{"compound": "HgZnC4N4Se4", "space_group": "#1", "system": "neutral carbon-site vacancy, 28-atom supercell", "method": "DD-r2SCANH", "calculated width of the largest electronic gap close to E_F [eV]": 3.534, "calculated HOMO-LUMO gap [eV]": 3.534, "M_tot per cell [Bohr magnetons]": 2, "largest single-site spin moment (m_max) [Bohr magnetons]": 0.974}
{"compound": "Mg4CuO5", "space_group": "I4/m", "method": "PBEsol", "magnetic moment per atom [μB/atom]": 0.04}
{"compound": "Pb2Sn2S3Te", "space_group": "#2", "method": "PET-OMAD-S (machine-learned potential)", "formation energy [eV per atom]": -0.44}
{"compound": "Bi2Ge3O9", "space_group": "#176", "measured": "a = 7.006, c = 9.786 Å (diffraction)", "method": "r²SCAN", "cell length a [Å]": 6.993, "c-axis length [Å]": 9.912}
{"compound": "Ti4Fe3Pd", "space_group": "#123", "system": "neutral iron-site vacancy (site 3 of 3), 32-atom host supercell, chemical potentials taken from the elemental phases", "method": "MACE-MPA-0 (machine-learned potential)", "ΔE_f [eV]": 1.46}
{"compound": "MgZr2In", "space_group": "I4/mmm", "system": "neutral N interstitial, 32-atom cell", "method": "r²SCAN", "electronic density of states near the Fermi level (within about 0.4 eV) [states/eV per atom]": 0.758}
{"compound": "BaMgAu2Al2", "space_group": "#164", "method": "r²SCAN", "formation energy [eV per atom]": -0.63}
{"compound": "ZnFePO5", "space_group": "#2", "system": "neutral iron antisite on the zinc site, 32-atom supercell", "method": "HSE06", "remark": "doubtful", "calculated width of the largest electronic gap close to E_F [eV]": 1.693}
{"compound": "NaSeAsS", "space_group": "#9", "system": "neutral oxygen in an interstitial position, 32-atom host supercell, chemical potentials taken from the elemental phases", "method": "LDA", "remark": "doubtful: it includes the strain energy of another functional's geometry", "ΔE_f [eV]": -1.35}
{"compound": "VIrAl2", "space_group": "#225", "method": "LDA", "magnetic moment per atom [μB/atom]": 0.63}
{"compound": "YNbSi", "space_group": "P4/nmm", "system": "(100) surface, 5.9 Å film", "method": "r²SCAN", "average nearest-neighbour interatomic distance [Å]": 2.759, "film thickness (nucleus to nucleus) [Å]": 4.021, "separation of the closest pair of atoms [Å]": 2.657}
{"compound": "Sr2InAuN2", "space_group": "#99", "method": "SCAN", "electronic density of states near the Fermi level (within about 0.4 eV) [states/eV per atom]": 0.685}
{"compound": "TiPtS3O", "space_group": "#8", "method": "r²SCAN", "mean separation ⟨d⟩ between oxygen and its 3 closest neighbors [Å]": 2.079, "mean separation ⟨d⟩ between sulfur and its 3 closest neighbors [Å]": 2.416}
{"compound": "Y2SbTe", "space_group": "R-3m", "method": "PET-OMat-S (machine-learned potential)", "formation energy [eV per atom]": -1.30}
{"compound": "Y2CuS2Te2O14", "space_group": "#2", "system": "aluminum atom occupying a sulfur lattice site, 1/6 substitution", "method": "EV93", "M_tot per cell [Bohr magnetons]": 0.006, "largest single-site spin moment (m_max) [Bohr magnetons]": 0.000}
{"compound": "TaNi4Ga", "space_group": "#12", "method": "r²SCAN", "atomic volume [A^3/atom]": 12.1}